SnSe$_{2}$O$_{6}$ (P2$_{1}$/c), +2.4% biaxial strain parallel to (100), zero out-of-plane strain
functional: DFT-r2SCAN
remark: without LO-TO splitting
highest Γ-point phonon frequency: 872 cm-1

zinc-blende SiGe (F-43m), -1.2% biaxial strain in the (110) plane
functional: DFT-r2SCAN
remark: without LO-TO splitting
highest Γ-point phonon frequency: 427 cm-1
measured: Si0.5Ge0.5 (diamond-type random alloy, Fd-3m): highest zone-centre phonon 490 cm⁻¹ (film, 300 K, Raman scattering)

Rb$_{2}$MoCl$_{4}$Br$_{2}$ (I4/mmm)
functional: DFT-r2SCAN
remark: without LO-TO splitting
highest Γ-point phonon frequency: 325 cm-1

C54 TiGe$_{2}$ (Fddd), -2% isotropic strain within the (100) plane
functional: PET-OMat-S (machine-learned potential)
remark: without LO-TO splitting
highest Γ-point phonon frequency: 321 cm-1

RbNaH2Cl4 (I422)
functional: DFT-r2SCAN
remark: without LO-TO splitting
highest Γ-point phonon frequency: 879 cm-1

Cu$_{2}$InSnSb$_{2}$ (R3m), lattice fixed to that of Au$_{2}$InSnSb$_{2}$
functional: PET-OMat-S (machine-learned potential)
remark: without LO-TO splitting
highest Γ-point phonon frequency: 96 cm-1

Al$_{2}$WO$_{6}$ (P-31m), at a pressure of 10 GPa
functional: DFT-r2SCAN
remark: without LO-TO splitting
highest Γ-point phonon frequency: 919 cm-1

CdHgZn$_{2}$Se$_{4}$ (Cm), -2% [100] uniaxial strain
functional: Stillinger-Weber (force field)
remark: without LO-TO splitting
highest Γ-point phonon frequency: 318 cm-1

Mg5SSe4 (Immm)
functional: DFT-r2SCAN
remark: without LO-TO splitting
highest Γ-point phonon frequency: 319 cm-1

Hg4S2SeTe (Cm), on the lattice of Pb4S2SeTe
functional: PET-OMAD-S (machine-learned potential)
remark: without LO-TO splitting
highest Γ-point phonon frequency: 274 cm-1

VCu3 (Fm-3m)
functional: AM05
remark: without LO-TO splitting
highest Γ-point phonon frequency: 266 cm-1

Nb$_{2}$In (I4/mmm)
functional: DFT-PBEsol
remark: without LO-TO splitting
highest Γ-point phonon frequency: 199 cm-1